Simulation summary

We ran HSE06 hybrid DFT on Ga5As3Te3 [Pmm2] (temperature: 300) (remark: k-mesh untested) and found that its maximum directional lattice thermal conductivity κ$_{lat}$ at room temperature (BTE with HSE06 force constants) is 9.81 W/m·K, its orientation-averaged phonon thermal conductivity at room temperature excluding phonon-isotope scattering (BTE with the HSE06 hybrid functional) is 5.79 W/m·K, its a-axis lattice thermal conductivity at room temperature (BTE, HSE06) is 9.81 W/m·K, its phononic thermal conductivity κ$_{ph}$ parallel to the crystallographic b axis at room temperature from the BTE at the HSE06 level is 3.30 W/m·K and its lattice part of the thermal conductivity parallel to c at room temperature (Boltzmann transport theory, HSE06 hybrid DFT) is 3.80 W/m·K. We ran HSE06 hybrid DFT on stannite CuZn$_2$InSe$_4$ and found that its maximum directional lattice thermal conductivity κ$_{lat}$ at room temperature (BTE with HSE06 force constants) is 8.06 W/m·K. When beta-GaS [P63/mmc] (temperature: 300) is calculated with HSE06+D3, the maximum directional lattice thermal conductivity κ$_{lat}$ at room temperature (BTE with HSE06 force constants) is 38.93 W/m·K, the orientation-averaged phonon thermal conductivity at room temperature excluding phonon-isotope scattering (BTE with the HSE06 hybrid functional) is 29.07 W/m·K, the proportion of heat-carrying phonon scattering due to 4-phonon interactions at room temperature (Peierls-Boltzmann equation, HSE06 hybrid functional) is 11.4 %, the Λ$_{50}$ at room temperature (phonon BTE, HSE06) is 127.8 nm, the a-axis lattice thermal conductivity at room temperature (BTE, HSE06) is 38.93 W/m·K and the phononic thermal conductivity κ$_{ph}$ parallel to the crystallographic b axis at room temperature from the BTE at the HSE06 level is 38.93 W/m·K. In the lab, GaS (P63/mmc) shows a thermal conductivity of 10 W/(m K) (single crystal, in the basal plane, 295 K, steady-state heat flow). We ran HSE06 hybrid DFT on B3 BeTe and found that its maximum directional lattice thermal conductivity κ$_{lat}$ at room temperature (BTE with HSE06 force constants) is 87.15 W/m·K and its HSE06 isotope effect P = κ$_{pure}$/κ$_{nat}$ − 1 on the lattice thermal conductivity at room temperature is 117.17 %. We ran HSE06 hybrid DFT on triclinic LuMoO$_4$ [P$\bar{1}$] (temperature: 300, grain: 20) and found that its maximum directional lattice thermal conductivity κ$_{lat}$ at room temperature (BTE with HSE06 force constants) is 8.77 W/m·K, its orientation-averaged phonon thermal conductivity at room temperature excluding phonon-isotope scattering (BTE with the HSE06 hybrid functional) is 7.27 W/m·K, its proportion of heat-carrying phonon scattering due to 4-phonon interactions at room temperature (Peierls-Boltzmann equation, HSE06 hybrid functional) is 3.9 %, its Λ$_{50}$ at room temperature (phonon BTE, HSE06) is 40.7 nm, its a-axis lattice thermal conductivity at room temperature (BTE, HSE06) is 7.55 W/m·K and its phononic thermal conductivity κ$_{ph}$ parallel to the crystallographic b axis at room temperature from the BTE at the HSE06 level is 7.60 W/m·K. When monoclinic Li$_2$BeSiS$_4$ [Pc] (temperature: 300) is calculated with HSE06 hybrid DFT, the maximum directional lattice thermal conductivity κ$_{lat}$ at room temperature (BTE with HSE06 force constants) is 13.83 W/m·K, the orientation-averaged phonon thermal conductivity at room temperature excluding phonon-isotope scattering (BTE with the HSE06 hybrid functional) is 13.53 W/m·K, the proportion of heat-carrying phonon scattering due to 4-phonon interactions at room temperature (Peierls-Boltzmann equation, HSE06 hybrid functional) is 8.1 %, the Λ$_{50}$ at room temperature (phonon BTE, HSE06) is 134.4 nm, the a-axis lattice thermal conductivity at room temperature (BTE, HSE06) is 13.26 W/m·K and the phononic thermal conductivity κ$_{ph}$ parallel to the crystallographic b axis at room temperature from the BTE at the HSE06 level is 13.01 W/m·K. When rhodochrosite (MnCO3) [R-3c] (temperature: 300) is calculated with HSE06 hybrid DFT (remark: without scattering by spins), the maximum directional lattice thermal conductivity κ$_{lat}$ at room temperature (BTE with HSE06 force constants) is 5.69 W/m·K, the orientation-averaged phonon thermal conductivity at room temperature excluding phonon-isotope scattering (BTE with the HSE06 hybrid functional) is 5.67 W/m·K, the a-axis lattice thermal conductivity at room temperature (BTE, HSE06) is 5.69 W/m·K, the phononic thermal conductivity κ$_{ph}$ parallel to the crystallographic b axis at room temperature from the BTE at the HSE06 level is 5.69 W/m·K and the lattice part of the thermal conductivity parallel to c at room temperature (Boltzmann transport theory, HSE06 hybrid DFT) is 5.51 W/m·K. As measured, it has a thermal conductivity of 3.85 W/(m K) (polycrystal, 97% dense, 304 K, measured on a machined disk). We ran HSE06 hybrid DFT on ErBiO3 [Pnma] (temperature: 300) and found that its maximum directional lattice thermal conductivity κ$_{lat}$ at room temperature (BTE with HSE06 force constants) is 5.27 W/m·K, its orientation-averaged phonon thermal conductivity at room temperature excluding phonon-isotope scattering (BTE with the HSE06 hybrid functional) is 4.91 W/m·K, its proportion of heat-carrying phonon scattering due to 4-phonon interactions at room temperature (Peierls-Boltzmann equation, HSE06 hybrid functional) is 9.1 %, its Λ$_{50}$ at room temperature (phonon BTE, HSE06) is 21.6 nm, its a-axis lattice thermal conductivity at room temperature (BTE, HSE06) is 4.74 W/m·K and its phononic thermal conductivity κ$_{ph}$ parallel to the crystallographic b axis at room temperature from the BTE at the HSE06 level is 4.62 W/m·K. We ran HSE06 hybrid DFT on rutile-type SiO$_2$ and found that its maximum directional lattice thermal conductivity κ$_{lat}$ at room temperature (BTE with HSE06 force constants) is 125.74 W/m·K. When tetragonal Ag$_2$MgGeTe$_4$ [I$\bar{4}$] (temperature: 300) is calculated with HSE06 hybrid DFT, the maximum directional lattice thermal conductivity κ$_{lat}$ at room temperature (BTE with HSE06 force constants) is 1.20 W/m·K, the orientation-averaged phonon thermal conductivity at room temperature excluding phonon-isotope scattering (BTE with the HSE06 hybrid functional) is 1.19 W/m·K, the proportion of heat-carrying phonon scattering due to 4-phonon interactions at room temperature (Peierls-Boltzmann equation, HSE06 hybrid functional) is 22.3 %, the Λ$_{50}$ at room temperature (phonon BTE, HSE06) is 67.8 nm, the a-axis lattice thermal conductivity at room temperature (BTE, HSE06) is 1.17 W/m·K and the phononic thermal conductivity κ$_{ph}$ parallel to the crystallographic b axis at room temperature from the BTE at the HSE06 level is 1.17 W/m·K. When MgHgSi2P4 [I-4] (temperature: 300) is calculated with HSE06 hybrid DFT, the maximum directional lattice thermal conductivity κ$_{lat}$ at room temperature (BTE with HSE06 force constants) is 7.81 W/m·K, the orientation-averaged phonon thermal conductivity at room temperature excluding phonon-isotope scattering (BTE with the HSE06 hybrid functional) is 7.82 W/m·K, the proportion of heat-carrying phonon scattering due to 4-phonon interactions at room temperature (Peierls-Boltzmann equation, HSE06 hybrid functional) is 16.7 %, the Λ$_{50}$ at room temperature (phonon BTE, HSE06) is 213.3 nm, the a-axis lattice thermal conductivity at room temperature (BTE, HSE06) is 7.81 W/m·K and the phononic thermal conductivity κ$_{ph}$ parallel to the crystallographic b axis at room temperature from the BTE at the HSE06 level is 7.81 W/m·K. We ran HSE06 hybrid DFT on Mg4GeSi [R-3m] and found that its maximum directional lattice thermal conductivity κ$_{lat}$ at room temperature (BTE with HSE06 force constants) is 6.80 W/m·K and its HSE06 isotope effect P = κ$_{pure}$/κ$_{nat}$ − 1 on the lattice thermal conductivity at room temperature is 4.42 %. We ran HSE06 hybrid DFT on MgAl2O4 spinel [Fd-3m] (temperature: 300) and found that its maximum directional lattice thermal conductivity κ$_{lat}$ at room temperature (BTE with HSE06 force constants) is 36.10 W/m·K, its orientation-averaged phonon thermal conductivity at room temperature excluding phonon-isotope scattering (BTE with the HSE06 hybrid functional) is 36.67 W/m·K, its proportion of heat-carrying phonon scattering due to 4-phonon interactions at room temperature (Peierls-Boltzmann equation, HSE06 hybrid functional) is 2.5 %, its Λ$_{50}$ at room temperature (phonon BTE, HSE06) is 88.9 nm, its a-axis lattice thermal conductivity at room temperature (BTE, HSE06) is 36.10 W/m·K and its phononic thermal conductivity κ$_{ph}$ parallel to the crystallographic b axis at room temperature from the BTE at the HSE06 level is 36.10 W/m·K. In the lab, it shows a thermal conductivity of 15 W/(m K) (ceramic). When BaZr(BO3)2 [R-3c] is calculated with HSE06 hybrid DFT, the maximum directional lattice thermal conductivity κ$_{lat}$ at room temperature (BTE with HSE06 force constants) is 2.43 W/m·K. We ran HSE06 hybrid DFT on rhombohedral Zn$_3$BeS$_4$ [R3m] and found that its maximum directional lattice thermal conductivity κ$_{lat}$ at room temperature (BTE with HSE06 force constants) is 17.42 W/m·K. We ran HSE06 hybrid DFT on monoclinic Li$_2$Sn$_2$Se$_3$ [C2/c] (temperature: 300) and found that its maximum directional lattice thermal conductivity κ$_{lat}$ at room temperature (BTE with HSE06 force constants) is 1.02 W/m·K, its orientation-averaged phonon thermal conductivity at room temperature excluding phonon-isotope scattering (BTE with the HSE06 hybrid functional) is 0.86 W/m·K, its proportion of heat-carrying phonon scattering due to 4-phonon interactions at room temperature (Peierls-Boltzmann equation, HSE06 hybrid functional) is 11.7 %, its Λ$_{50}$ at room temperature (phonon BTE, HSE06) is 16.9 nm, its a-axis lattice thermal conductivity at room temperature (BTE, HSE06) is 0.70 W/m·K and its phononic thermal conductivity κ$_{ph}$ parallel to the crystallographic b axis at room temperature from the BTE at the HSE06 level is 0.84 W/m·K. We ran HSE06 hybrid DFT on orthorhombic La$_2$SbS$_5$ [Pbam] (temperature: 300) and found that its maximum directional lattice thermal conductivity κ$_{lat}$ at room temperature (BTE with HSE06 force constants) is 2.48 W/m·K, its orientation-averaged phonon thermal conductivity at room temperature excluding phonon-isotope scattering (BTE with the HSE06 hybrid functional) is 1.71 W/m·K, its proportion of heat-carrying phonon scattering due to 4-phonon interactions at room temperature (Peierls-Boltzmann equation, HSE06 hybrid functional) is 9.5 %, its Λ$_{50}$ at room temperature (phonon BTE, HSE06) is 13.6 nm, its a-axis lattice thermal conductivity at room temperature (BTE, HSE06) is 1.30 W/m·K and its phononic thermal conductivity κ$_{ph}$ parallel to the crystallographic b axis at room temperature from the BTE at the HSE06 level is 1.33 W/m·K. We ran HSE06 hybrid DFT on cubic SrCa$_3$O$_4$ [Pm$\bar{3}$m] and found that its maximum directional lattice thermal conductivity κ$_{lat}$ at room temperature (BTE with HSE06 force constants) is 10.50 W/m·K. When monoclinic Sc$_2$GeTe$_4$ [C2/m] is calculated with HSE06 hybrid DFT, the maximum directional lattice thermal conductivity κ$_{lat}$ at room temperature (BTE with HSE06 force constants) is 1.04 W/m·K. We ran HSE06 hybrid DFT on Al5O6(BO3) [Cmc21] and found that its maximum directional lattice thermal conductivity κ$_{lat}$ at room temperature (BTE with HSE06 force constants) is 11.66 W/m·K and its HSE06 isotope effect P = κ$_{pure}$/κ$_{nat}$ − 1 on the lattice thermal conductivity at room temperature is 0.22 %. When rhombohedral MgNi$_4$O$_8$ [R$\bar{3}$m] (temperature: 300) is calculated with HSE06 hybrid DFT (remark: without scattering by spins, k-mesh untested), the maximum directional lattice thermal conductivity κ$_{lat}$ at room temperature (BTE with HSE06 force constants) is 41.88 W/m·K, the orientation-averaged phonon thermal conductivity at room temperature excluding phonon-isotope scattering (BTE with the HSE06 hybrid functional) is 31.86 W/m·K, the a-axis lattice thermal conductivity at room temperature (BTE, HSE06) is 41.88 W/m·K, the phononic thermal conductivity κ$_{ph}$ parallel to the crystallographic b axis at room temperature from the BTE at the HSE06 level is 41.88 W/m·K and the lattice part of the thermal conductivity parallel to c at room temperature (Boltzmann transport theory, HSE06 hybrid DFT) is 8.44 W/m·K. When orthorhombic Sc$_3$BO$_6$ [Pnma] (temperature: 300) is calculated with HSE06 hybrid DFT, the maximum directional lattice thermal conductivity κ$_{lat}$ at room temperature (BTE with HSE06 force constants) is 8.92 W/m·K, the orientation-averaged phonon thermal conductivity at room temperature excluding phonon-isotope scattering (BTE with the HSE06 hybrid functional) is 8.13 W/m·K, the proportion of heat-carrying phonon scattering due to 4-phonon interactions at room temperature (Peierls-Boltzmann equation, HSE06 hybrid functional) is 4.2 %, the Λ$_{50}$ at room temperature (phonon BTE, HSE06) is 43.7 nm, the a-axis lattice thermal conductivity at room temperature (BTE, HSE06) is 7.70 W/m·K and the phononic thermal conductivity κ$_{ph}$ parallel to the crystallographic b axis at room temperature from the BTE at the HSE06 level is 7.56 W/m·K. When orthorhombic MgHg$_2$Se$_2$S [Cmc2$_1$] is calculated with HSE06 hybrid DFT, the maximum directional lattice thermal conductivity κ$_{lat}$ at room temperature (BTE with HSE06 force constants) is 1.12 W/m·K. When orthorhombic CuGeAsS [Pmn2$_1$] (temperature: 300) is calculated with HSE06 hybrid DFT, the maximum directional lattice thermal conductivity κ$_{lat}$ at room temperature (BTE with HSE06 force constants) is 9.56 W/m·K, the orientation-averaged phonon thermal conductivity at room temperature excluding phonon-isotope scattering (BTE with the HSE06 hybrid functional) is 8.37 W/m·K, the proportion of heat-carrying phonon scattering due to 4-phonon interactions at room temperature (Peierls-Boltzmann equation, HSE06 hybrid functional) is 12.7 %, the Λ$_{50}$ at room temperature (phonon BTE, HSE06) is 156.7 nm, the a-axis lattice thermal conductivity at room temperature (BTE, HSE06) is 9.56 W/m·K and the phononic thermal conductivity κ$_{ph}$ parallel to the crystallographic b axis at room temperature from the BTE at the HSE06 level is 7.09 W/m·K.